Computed values

* LiO2 [P-421m, No. 113]: DFT-r2SCAN mean atomic volume 8.2 A^3/atom [experimental value: LiO2 (Fm-3m): volume 8.59 Å³/atom (diffraction)]